- Au(111) (Fm-3m), film thickness 14.1 Å: PBEsol+D3(BJ) electron work function 5.32 eV; vs lab value: work function 5.31 eV ((111) face)
- SnVS4 (C2/m): r2SCAN+D3(BJ) volume 20.5 Å³ per atom
- NiCoFe2 (P4/mmm): PET-OMat-S (machine-learned potential) (remark: without LO-TO splitting) ω_max(Γ) 253 cm^-1
- 1T-HfS2: PET-OMat-S+D3(BJ) (machine-learned potential) volume 21.5 Å³ per atom
- Y2Ca2CAs2 (P-6m2): DFT (PBEsol) (remark: doubtful: the average over energy may be far from the value at the Fermi level itself, and can even change the other way) DOS within ~0.4 eV of EF 0.181 states/eV per atom
- InAl2Sc3N6 (Cm): SCAN (remark: doubtful: it includes the strain energy of another functional's geometry) ΔHf -1.47 eV atom⁻¹
- cubic GeTe (Fm-3m), neutral v_Te center, supercell size: 32 atoms, chemical potential limit: Ge-rich: WC ΔEf 2.21 eV
- Ta4C3 (R3m), neutral v_Ta center (site 2 of 4), cell size N_atoms = 28: DFT (PBE) avg. 1NN radial relaxation around the defect (+ outward, − inward) -0.014 Å, largest atomic shift in the host crystal 0.085 Å
- Al5GaN6 (P31m), neutral v_N center (site 3 of 3), cell size N_atoms = 36: DFT (PBE) calculated widest band gap in the vicinity of the Fermi level 2.505 eV, calculated HOMO-LUMO gap 0.122 eV
- SnPb4S5 (I4/mmm), Bi_Pb center (site 2 of 2), Bi doping level: 12.5%: DFT (PBEsol) lattice constant a 4.161 Å, c-axis lattice parameter 29.21 Å, average of the 6 shortest interatomic distances from the doping site 2.917 Å, ΔV/V (per-atom volumes) 0.082 %
- pyrite-type NiS2, neutral v_S center, supercell size: 24 atoms, chemical potential limit: Ni-rich: MACE-MPA-0 (machine-learned potential) ΔEf 0.21 eV
- ordered NbW0.5Mo1.5(010) (Cmm2), film thickness 4.5 Å: DFT (PBEsol) surface energy per unit area 2.90 J/m^2
- corundum-type Ga2O3, Ge_Ga center, Ge doping level: 25%: DFT (PBE) calculated widest band gap in the vicinity of the Fermi level 1.122 eV, calculated HOMO-LUMO gap 0.000 eV; vs lab value: undoped Ga2O3 (α, corundum, R-3c): band gap 5.1 eV
- KAlMo2O8 (P-3m1), (10-10) surface, 9.7 Å film: DFT (PBEsol) CBM depth below vacuum 5.78 eV
- Li2Ba2CS (P-6m2): MS2 calculated band gap Eg 0.53 eV
- rhombohedral CsGeCl3 (R3m): PET-OMat-S (machine-learned potential) volume 34.1 Å³ per atom